First-principles data

compound & space group & case & method & remark & result & expt. \\
\hline
K$_2$TaNbO$_6$ & Fm-3m, no. 225 & - & MACE-MPA-0+D3(BJ) (machine-learned potential) & - & volume 13 Å³ per atom & - \\
NiO & - & two-dimensional (2D) nanosheet, -1.5% biaxial strain in its plane & PBEsol & - & work function 4.9 eV & - \\
Sc$_2$InAl$_2$N$_5$ & R-3m, no. 166 & - & PET-MAD-S 1.6 (machine-learned potential) & - & lowest optical phonon at the zone centre (negative if imaginary) 106.1 cm⁻¹ & - \\
CsCaI2Br & Pmmm & +2% biaxial strain in the (001) plane & RPBE & - & energy relative to the unstrained cell 3.117 meV/atom; mean in-plane stress, positive in tension 0.515 GPa & - \\
S & C2/m, no. 12 & - & PBE & doubtful & volume 20 Å³ per atom & S (Fddd): volume 25.76 Å³/atom (298 K, diffraction) \\
TiRu & Pm-3m, no. 221 & on the lattice of ZrRu & PBEsol & doubtful & mean Fermi velocity 5.202 10⁵ m/s & - \\
HfSe$_2$ & - & two-dimensional (2D) nanosheet & r2SCAN & - & ionization potential 5.9 eV & - \\
In2Ga3AlP6 & P3m1 & - & GFN1-xTB (tight binding) & - & bulk modulus 71 GPa & - \\